First-principles data

crystal & symmetry & experiment & functional & volume [Å³ per atom] \\
\hline
Mg3OCl4 & No. 46 & - & PBE & 31 \\
alpha-NaAlO2 & No. 166 & - & r2SCAN & 9 \\
KMgP & No. 129 & - & r2SCAN+rVV10 & 25 \\
Cr3Si-type Mo3Si & - & volume = 14.61 Å³/atom (diffraction) & PBE & 15 \\
CuAlBr4 & No. 112 & volume = 29.04 Å³/atom (293 K, diffraction) & r2SCAN+rVV10 & 28 \\
Pd2HgSb2 & No. 11 & - & r2SCAN+rVV10 & 22 \\
NaVF6 & No. 225 & - & PBE & 18 \\
Lu2TaOs5Si2 & No. 127 & - & PBE & 16 \\
PbMn2O3(CO3) & No. 148 & - & r2SCAN+rVV10 & 14 \\
LiFeSiO4 & No. 74 & - & r2SCAN & 9 \\
Rb2MgSb4O12 & No. 12 & - & r2SCAN+rVV10 & 17 \\
Na5Pd3Pb4 & P-62m & - & r2SCAN & 25 \\
KNiAs & No. 129 & - & r2SCAN+rVV10 & 27 \\
MnSn2F6 & No. 15 & - & r2SCAN+U & 23 \\
Ac2NiCoO6 & No. 87 & - & r2SCAN+U & 12 \\
RaCd2As2 & No. 62 & - & HSEsol & 27 \\